DFT results

KTi₂CP [P4mm, no. 99], -2.25% biaxial strain in the (110) plane / GGA-PBEsol (remark: without LO-TO splitting) / highest phonon wavenumber at q = 0 (without LO–TO splitting): 617 cm⁻¹
Cs₂PtH₃F₃ [Fmm2, no. 42] / GGA-PBEsol (remark: without LO-TO splitting) / highest phonon wavenumber at q = 0 (without LO–TO splitting): 2310 cm⁻¹
SrZrO₃ [P6₃/mmc, no. 194] / r²SCAN / cell volume per atom: 14.8 Å³ per atom [measured: SrZrO3 (Pnma): volume = 13.79 Å³/atom (diffraction)]
La₂ScAl₃O₉ [P3̄m1, no. 164] / MACE-MPA-0 (machine-learned potential) / cell volume per atom: 10.6 Å³ per atom
Al₄PSb₃ [Pmm2, no. 25] / r²SCAN / calculated energy gap: 0.92 eV
Na3LiO2 [Pn-3m] / MACE-MPA-0 (machine-learned potential) / cell volume per atom: 13.3 Å³ per atom
Al₅InP₆ [P31m, no. 157] / r²SCAN / heat of formation: -0.68 eV atom⁻¹
PbGeSi2O8 [C2/m] / GGA-PBEsol / mean distance d_avg of the 6 nearest atoms from the Pb site: 2.112 Å
TiSn₃O₈ [Immm, no. 71] / GGA-PBE / lowest optical phonon frequency at Γ (imaginary shown as negative): 98.15 cm⁻¹
CdSnS₃ [R32, no. 155] / SevenNet-0 (machine-learned potential) / Hill shear modulus: 14.14 GPa / Hill-averaged Young's modulus: 39.63 GPa / C11: 97.66 GPa / C12: 71.16 GPa / C13: 46.21 GPa / C33: 88.25 GPa
W₃Mn₃B₄ [Amm2, no. 38], +3% uniaxial strain along [001], other dimensions held / optB86b-vdW / electronic density of states near the Fermi level (within about 0.2 eV): 0.569 states/eV per atom / degree of spin polarisation around EF: 14.65 % / maximum local spin moment: 2.026 μB
Cr₃TlB₄ [Pmmm, no. 47] / GGA-PBEsol / ρ_calc: 8.651 g cm⁻³ / mean nearest-neighbour distance: 2.011 Å / a: 2.913 Å / unit-cell edge length b: 2.922 Å / length of lattice vector c: 9.102 Å / mean distance d_avg of the 2 nearest atoms from the Tl site: 2.764 Å
VTiTaC₃ [I4mm, no. 107], +0.8% biaxial strain in the (001) plane / GGA-PBEsol / electronic density of states near the Fermi level (within about 0.2 eV): 0.438 states/eV per atom / strain-induced change in total energy: 2.879 meV/atom / mean in-plane stress (negative in compression): 5.726 GPa
MgCdW2O8 [P2], +2.4% uniaxial strain along [001] / GGA-PBE / cell volume per atom: 12.3 Å³ per atom
BiSb₃Te₆, 2D form / GGA-PBEsol / ionization energy: 4.55 eV
tetragonal BaTiO₃ [P4mm, no. 99], +1.6% uniaxial strain along [001], other dimensions held / GGA-PBE (remark: doubtful) / hole effective mass mh* harmonically averaged over directions: 1.276 m_0